crystal & symmetry & system & functional & volume [Å³/atom] & observed \\
\hline
PtOS & P4/nmm & - & r2SCAN+D3(BJ)-ATM+SOC & 12.6 & - \\
LaCoCu & Pnma & - & PBE & 18.4 & - \\
rhombohedral NbKO₃ & - & - & SCAN & 13.0 & NbKO3 (P4mm): volume 12.98 Å³/atom (diffraction) \\
CrMoSe₆ & Fm3̄m, cubic & - & PBE & 29.0 & - \\
CrRe₂ & P3̄m1, trigonal & - & PBE & 14.1 & - \\
NiLiO₂ & P4/mmm, tetragonal & (110) plane strained biaxially by +1.5% & SevenNet-0 (machine-learned potential) & 8.6 & - \\
ordered Sn₀.₅Si₀.₅O₂ & C2, monoclinic & - & MACE-MPA-0+D3(BJ) (machine-learned potential) & 17.7 & - \\
SnGe₆Pb & P3m1, trigonal & (0001) plane strained biaxially by +2.25% & LDA & 26.3 & - \\